## trigonal GeSi10C [P3m1]
DFT-PBEsol results
remark: without LO-TO splitting
highest optical phonon frequency at Γ: 719 cm-1

## orthorhombic TiVC [Cmmm]
PET-MAD-S 1.6 (machine-learned potential) results
remark: without LO-TO splitting
highest optical phonon frequency at Γ: 689 cm-1

## GeBi2SeTe3 [R3m], +3.6% biaxial strain in the (11-20) plane
rVV10 results
remark: without LO-TO splitting
highest optical phonon frequency at Γ: 164 cm-1

## tetragonal Ta2CoRu5 [I4/mmm], at 1.5 GPa
DFT-r2SCAN results
remark: without LO-TO splitting
highest optical phonon frequency at Γ: 256 cm-1

## cubic CTe2 [Pa-3], at 6 GPa
PET-OMat-S+D3(BJ) (machine-learned potential) results
remark: without LO-TO splitting
highest optical phonon frequency at Γ: 1017 cm-1

## trigonal Li2H6PtO6 [P-3], -2.25% biaxial strain in the (0001) plane, other dimensions held
MACE-MPA-0+D3(BJ) (machine-learned potential) results
remark: without LO-TO splitting
highest optical phonon frequency at Γ: 3263 cm-1

## TiRuGe [P-62m]
MACE-MPA-0 (machine-learned potential) results
remark: doubtful: it relaxed to a cell whose proportions differ from the given one's by over 8%; without LO-TO splitting
highest optical phonon frequency at Γ: 275 cm-1

## monoclinic CoCu2 [C2/m]
DFT-PBEsol results
remark: without LO-TO splitting
highest optical phonon frequency at Γ: 284 cm-1

## hexagonal RuPd5 [P-62m]
SevenNet-0 (machine-learned potential) results
remark: without LO-TO splitting
highest optical phonon frequency at Γ: 184 cm-1

## tetragonal YIn4N5 [I-4m2]
DFT-HSE06 results
remark: without LO-TO splitting
highest optical phonon frequency at Γ: 615 cm-1

## tetragonal ordered Li0.5K1.5S [P-4m2]
GAM results
remark: without LO-TO splitting
highest optical phonon frequency at Γ: 253 cm-1

## CuAl [Pm-3m]
EAM (force field) results
remark: without LO-TO splitting
highest optical phonon frequency at Γ: 397 cm-1

## rhombohedral CaMgTe2 [R-3m]
DFT (LDA) results
remark: without LO-TO splitting
highest optical phonon frequency at Γ: 251 cm-1

## In2AlBAs4 [Amm2]
PET-OMat-S (machine-learned potential) results
remark: without LO-TO splitting
highest optical phonon frequency at Γ: 516 cm-1

## rhombohedral ZrS2 [R-3m]
r2SCAN+rVV10 results
remark: without LO-TO splitting
highest optical phonon frequency at Γ: 325 cm-1
lab value: ZrS2 (P-3m1): highest zone-centre phonon 335 cm⁻¹ (Raman at room temperature)

## trigonal In2Bi2Se5 [P-3m1], -3% biaxial strain in the (0001) plane
BEEF-vdW results
remark: without LO-TO splitting
highest optical phonon frequency at Γ: 173 cm-1